Computed values

With DFT (PBEsol), we obtain for Sn$_5$Ge$_{10}$Pb (space group P3m1, #156) an atomic volume of 27 Å^3/atom.

Calculations on LaBaS$_2$F (space group P4/nmm, #129) (on the lattice of BaLaSe2F) with MN15 yield a calculated smallest valence-to-conduction band gap at the same k-point of 2.957 eV.

With PET-OMAD-S (machine-learned potential), we obtain for Al$_5$As$_4$Bi (space group I$\bar{4}$, #82) an E$_{form}$ of -0.3 eV per atom.

Calculations on scandium pyrogermanate (space group C2/m, #12) (at 9 GPa) with DFT (PBEsol) yield a B$_0$ of 164 GPa.

With TASK, we obtain for Al$_4$Cu$_3$IrTa$_4$ (space group Amm2, #38) (at 10 GPa) a calculated energy band gap of 0.0 eV.

Calculations on Fe3Ni2 (space group P4/mmm) with DFT-LDA yield a magnetic moment of 1.6 μ_B/atom. Measurements on Fe0.6Ni0.4 (alloy, Fm-3m) find a saturation moment per atom of 1.78 μB (magnetisation).

With DFT (PBEsol), we obtain for Ru3CoNiSi5 (space group P4mm) (at 8 GPa) a density of states within about 0.2 eV of the Fermi energy of 0.308 states/eV per atom.

Calculations on germanium diselenide (space group P4$_1$2$_1$2, #92) with DFT-LDA yield a photon energy at which the absorption coefficient reaches 10 μm⁻¹ of 1.576 eV, a spectral reflectance at 589 nm of 42.04 %, an index of refraction n for 589 nm light of 3.741, an optical extinction coefficient at a wavelength of 589 nm of 1.828, an index of refraction n for 193 nm light of 1.773 and an optical extinction coefficient at a wavelength of 193 nm of 2.104. In the lab, GeSe2 (phase not stated) shows a refractive index of 3.32 (at 589 nm, greatest principal value).